| Compound | Space group | System | observed | Method | Remark | ω_max(Γ) [1/cm] |
|---|---|---|---|---|---|---|
| YSc2InN4 | P4mm | - | - | DFT (r2SCAN) | without LO-TO splitting | 622 |
| tetradymite-type Sb2SeTe2 | - | +3.6% [0001] uniaxial strain, lateral dimensions fixed | unstrained Sb2SeTe2 (rhombohedral tetradymite-type, R-3m): highest zone-centre phonon 168 cm⁻¹ (300 K, polarised micro-Raman) | PET-MAD-S 1.6+D3(BJ) (machine-learned potential) | without LO-TO splitting | 188 |
| orthorhombic SiGe | Imm2, no. 44 | - | Si0.5Ge0.5 (diamond-type random alloy, Fd-3m): highest zone-centre phonon 490 cm⁻¹ (film, 300 K, Raman scattering) | PET-OMAD-S (machine-learned potential) | without LO-TO splitting | 445 |
| rhombohedral Fe3CrO6 | R3, no. 146 | - | - | CHGNet 0.3.0 (machine-learned potential) | without LO-TO splitting | 560 |
| orthorhombic SnHfAl2Cu2O8 | Imm2, no. 44 | - | - | SevenNet-l3i5 (machine-learned potential) | without LO-TO splitting | 692 |
| Na2HgO2 | I4/mmm | - | - | DFT (PBE) | without LO-TO splitting | 596 |
| tetragonal MgSnS2 | I4mm, no. 107 | - | - | MACE-MPA-0+D3(BJ) (machine-learned potential) | without LO-TO splitting | 320 |
| zinc-blende GaSb | F-43m | - | highest zone-centre phonon 226 cm⁻¹ (by Raman scattering, on a bulk sample) | DFT (PBEsol) | without LO-TO splitting | 222 |
| orthorhombic In2Sc2YN5 | Imm2, no. 44 | +2% isotropic strain within the (001) plane | - | DFT (LDA) | without LO-TO splitting | 594 |
| rhombohedral ZnK4P2 | R-3m, no. 166 | using the K4CdP2 cell parameters | unstrained ZnK4P2 (R-3m): highest zone-centre phonon 415 cm⁻¹ (powder, far-infrared absorption) | DFT (PBEsol) | without LO-TO splitting | 393 |
| cubic Laves phase Al2Ca | - | - | - | PET-OMat-S (machine-learned potential) | without LO-TO splitting | 342 |
| cubic Hf2CaSrO6 | Fm-3m, no. 225 | - | - | MACE-MPA-0 (machine-learned potential) | without LO-TO splitting | 853 |
| cubic Ni3Ti | Pm-3m, no. 221 | using the FeNi3 cell parameters | - | DFT (PBEsol) | without LO-TO splitting | 320 |
| tetragonal HfSiO4 | I4_1/a, no. 88 | using the HfGeO4 cell parameters | unstrained HfSiO4 (I41/amd): highest zone-centre phonon 1018 cm⁻¹ (Raman spectroscopy) | DFT (PBEsol) | without LO-TO splitting | 798 |
| tetragonal SnTi2PbO6 | P4/mmm, no. 123 | - | - | SevenNet-0 (machine-learned potential) | without LO-TO splitting | 663 |
| ilmenite-type LiAsO3 | R-3 | - | - | DFT (PBEsol) | without LO-TO splitting | 714 |
| cubic Ge3Sb4 | Fd-3m, no. 227 | - | - | DFT (PBE) | without LO-TO splitting | 175 |
| hexagonal MoSnS4 | P-6m2, no. 187 | +1.5% (0001) biaxial strain, out-of-plane dimension fixed | - | DFT (LDA) | without LO-TO splitting | 416 |
| trigonal Al3GaIn2N6 | P3m1, no. 156 | at 2.5 GPa | - | DFT (PBE) | without LO-TO splitting | 801 |
| tetragonal NiLiO2 | P4/mmm, no. 123 | - | NiLiO2 (R-3m): highest zone-centre phonon 545 cm⁻¹ (powder, Raman scattering) | SevenNet-0 (machine-learned potential) | without LO-TO splitting | 465 |
| trigonal Be2CaCS | P3m1, no. 156 | +3.6% isotropic strain within the (0001) plane | - | revPBE | without LO-TO splitting | 839 |
| orthorhombic Ge3Si5 | Amm2, no. 38 | +2% isotropic strain within the (100) plane | - | Tersoff (force field) | without LO-TO splitting | 493 |
| Cd5SeTe4 | R3m | - | - | bond-order (force field) | without LO-TO splitting | 208 |
| GeTiO3 | Pm-3m | - | - | DFT (PBE) | without LO-TO splitting | 540 |
| cubic AlN | F-43m, no. 216 | -2% isotropic strain within the (111) plane | AlN (F-43m): highest zone-centre phonon 646 cm⁻¹ (film, infrared spectroscopic ellipsometry) | DFT (PBE) | without LO-TO splitting | 672 |
| hexagonal Na6CS | P-6m2, no. 187 | - | - | PET-OMat-S (machine-learned potential) | without LO-TO splitting | 312 |
| rhombohedral PtPb4O6 | R-3c, no. 167 | - | - | DFT (PBEsol) | without LO-TO splitting | 530 |
| tetragonal WSi2 | I4/mmm | - | WSi2 (I4/mmm): highest zone-centre phonon 450 cm⁻¹ (film, Raman scattering) | DFT (LDA) | without LO-TO splitting | 459 |
| trigonal ZnCdSSe | P3m1, no. 156 | at 4 GPa | - | DFT (PBE) | without LO-TO splitting | 328 |
| NbSe2 | - | sheet, in-plane ε_xx = ε_yy = +1.5% | - | DFT (LDA) | without LO-TO splitting | 286 |
| tetragonal RbCs | P4/mmm, no. 123 | -3.6% (001) biaxial strain, out-of-plane dimension fixed | - | DFT (PBE) | without LO-TO splitting | 48 |
| B2 CoAl | Pm-3m | - | - | DFT (LDA) | without LO-TO splitting | 348 |